Within RPBE, ScIn2AlO6 in R3 (-1% uniaxial strain along [0001]) is found to have a calculated direct band gap of 2.804 eV.
CaAl₂ZrO₆ in R32 (same cell size and shape as CaAl₂TiO₆) was studied in PBE, where its calculated direct band gap equals 3.817 eV.
GeF₂ in Pnma was studied in LDA, where its calculated direct band gap equals 4.262 eV.
Within HSE03, PbZrO3 in Amm2 (at 1.5 GPa) is found to have a calculated direct band gap of 3.743 eV.
Within vdW-DF-cx, ZrTi₃O₈ in P2/m is found to have a calculated direct band gap of 1.943 eV.
BaSrTi₂O₆ in Fm3̄m (+3% [111] uniaxial strain, lateral dimensions fixed) was studied in mBJ, where its calculated direct band gap equals 2.650 eV. When BaSrTi2O6 (alloy, Pm-3m) is measured, the smallest direct gap is 3.96 eV (film, optical transmittance).
Within GW (G0W0@PBE), HfO₂ in I4₁/amd (same cell size and shape as TiO₂) is found to have a calculated direct band gap of 6.641 eV. Measurements on unstrained HfO2 (phase not stated) find a smallest direct gap of 5.9 eV.
GaPO₄ in I4̄ was studied in revTPSS, where its calculated direct band gap equals 5.428 eV. In experiments on GaPO4 (P3121), the band gap is 7.1 eV.
SrMg2N2 in P4mm (-0.5% uniaxial strain along [100]) was studied in GW (G0W0@PBE), where its calculated direct band gap equals 2.129 eV.
Within GW (G0W0@PBE), t-ZrO₂ is found to have a calculated direct band gap of 5.698 eV. Experiment gives ZrO2 (tetragonal, P42/nmc) a smallest direct gap of 5.87 eV (film, nanostructure, 5 nm layers in Al2O3 nanolaminate, Al2O3 absorption subtracted, optical transmission and reflection).
Within HSE06@PBE, GeBi₂Sb₂Te₇ in P3m1 (remark: doubtful: the step to a band edge, which was taken from another method's bands, may not hold here) is found to have a calculated direct band gap of 0.474 eV.
Within HSE06@PBE, TaMo₂ReS₈ in Pmm2 (+2% biaxial strain in (010), no Poisson relaxation) is found to have a calculated direct band gap of 1.892 eV.
Within PBEsol, LuHgAlC₂ in P4̄m2 (remark: doubtful: the gap is so narrow that the bands may be crossed or inverted) is found to have a calculated direct band gap of 0.625 eV.
SnMoS₄ in P6̄m2 (uniaxial strain ε = +4.5% along [0001]) was studied in HSE06@PBE, where its calculated direct band gap equals 1.540 eV.
A nanosheet of Ga₂SeS was studied in PBE, where its calculated direct band gap equals 2.130 eV.
Within HSE06@PBE, h-BN in P6₃/mmc (uniaxial strain ε = +1.6% along [112̄0]) is found to have a calculated direct band gap of 4.793 eV. When BN (hexagonal (layered), P63/mmc) is measured, the smallest direct gap is 6.42 eV (film, 300 K, photocurrent excitation spectroscopy).